DFT results

formula & space group & system & lab value & functional & calculated bandgap energy [eV] \\
\hline
zincblende GaN & F4̄3m & - & band gap = 3.3 eV (zincblende, 0 K) & WC & 1.5 \\
BeCl₂ & P3̄m1 & [11̄00] axis strained uniaxially by +0.8% & - & GW (G₀W₀@PBE) & 8.0 \\
ordered Ga₀.₅Al₀.₅N & P3m1 & - & - & r²SCAN & 3.4 \\
SrMgCl4 & R-3m & - & - & HSE06@PBE & 5.1 \\
Zn₃SeTe₂ & P3̄m1 & cell parameters taken from Sn₃SeTe₂ & - & PBEsol & 0.0 \\
TiNbSr₂O₆ & P4/mmm & ε_biax = +1% in the (001) plane & - & PBEsol & 0.0 \\
C₅SiN₈ & I4̄ & - & - & PBE0@PBE & 4.9 \\
ordered W₀.₅Mo₀.₅Se₂ & P6̄m2 & ε_biax = +0.8% in the (0001) plane & W0.5Mo0.5Se2 (monolayer, P63/mmc): optical gap = 1.65 eV (monolayer, 12 K, photoluminescence) & GW (G₀W₀@LDA) & 1.2 \\
InGaAs2 & P3m1 & -1.5% biaxial strain in the (0001) plane, other dimensions held & unstrained Ga0.5In0.5As (alloy, F-43m): band gap = 0.75 eV & r2SCANh & 0.4 \\
Mg3SbBi & P3m1 & - & - & PBE+D3(BJ) & 0.0 \\
Pd₃PtGe₄ & Pm & cell parameters taken from PtNi₃Ge₄ & - & PBEsol & 0.0 \\
Al₂GaPAs₂ & P3m1 & ε_biax = +2% in the (0001) plane & - & TASK & 2.1 \\